| compound | symmetry | system | theory | remark | result | lab value |
|---|---|---|---|---|---|---|
| (11-20)-oriented wurtsalt ZnZrN2 surface | P3m1 | 9.8 Å slab | GGA-PBEsol | - | IP 4.44 eV | - |
| Ga2AlP3 (gallium aluminum phosphide) | Pm | point defect Vac_Ga× (site 4 of 4), vs. pure elements, 24 atoms/cell | r2SCAN+D3(BJ)-ATM | doubtful: it includes the strain energy of another functional's geometry | formation energy E_f 4.82 eV | - |
| HfTiNbN3 (hafnium titanium niobium nitride) | P3m1 | - | r²SCAN | - | a 3.113 Å; lattice constant c 7.607 Å | - |
| InAl2N3 (indium aluminum nitride) | Imm2 | (100)-oriented surface, 9.6 Å slab | HSE | - | theoretical direct band gap 2.768 eV | - |
| tungsten digermanide | Pnma | - | r²SCAN | - | a 6.379 Å; unit cell dimension b 3.467 Å; lattice constant c 8.539 Å; ρ 11.57 g/cm3; average nearest-neighbor distance ⟨d_NN⟩ 2.590 Å; shortest interatomic distance 2.528 Å | a = 6.399, b = 3.445, c = 8.544 Å (ICSD cell quoted in a database entry, on the paper's own axes); WGe2 (MoSi2 type, I4/mmm): density 12.1 g/cm³ (X-ray density, Ge-rich limit of homogeneity range, X-ray powder diffraction) |
| (110)-oriented intermetallic ScRhCuAl surface | F-43m | 13.1 Å slab | HSE | doubtful: it includes the strain energy of another functional's geometry | surface energy σ 1.45 J/m^2 | - |
| (001)-oriented intermetallic NiAl12 surface | Im-3 | 11.2 Å slab | r²SCAN | doubtful | DOS within ~0.2 eV of E_F 0.375 states/eV per atom | - |
| (010)-oriented intermetallic CoPt2Ni3 surface | Cm | 3.9 Å slab | r²SCAN | - | workfunction 4.65 eV | - |
| intermetallic Mg3RhPd2Ga3 | P-62m | point defect Rh_Ga×, vs. pure elements, 27 atoms/cell | r²SCAN | - | formation energy E_f 0.82 eV | - |
| beta-calcium tetraborate | - | point defect Cd_B (site 2 of 2), 1 out of 16 | PBEsol+D3 | - | net μ_spin per cell 1 Bohr magnetons; maximum atom-resolved spin moment 0.496 Bohr magnetons | - |
| V5GaB2 | I4/mcm | neutral V vacancy (14-fold site), 32-atom cell | r²SCAN | - | DOS within ~0.4 eV of E_F 0.540 states/eV per atom | - |
| V2W5 | C2/m | (001) surface, 13.7 Å film | GGA-PBEsol | - | theoretical energy gap 0.00 eV | - |